With PBE, we obtain for Re3B [Cmcm] (-1.6% uniaxial strain along [100]) a volume per atom of 12.5 A^3/atom. When unstrained Re3B (Cmcm) is measured, the volume is 12.21 Å³/atom (diffraction). Calculations on Pb3ZrHfSnO9 [#6] with PBEsol yield a computed E_g of 2.70 eV. With PBE, we obtain for ordered Hf0.75Zr0.25O2 [#111] (-0.5% biaxial strain in the (001) plane) a computed E_g of 4.45 eV. Calculations on cubic ZrO2 [#225] (at 12 GPa) with PET-OMAD-S (machine-learned potential) (remark: without LO-TO splitting) yield a highest Γ-point phonon frequency of 601 cm^-1. When ZrO2 (monoclinic, P21/c) at ambient pressure is measured, the highest zone-centre phonon is 753 cm⁻¹ (powder, Raman spectroscopy).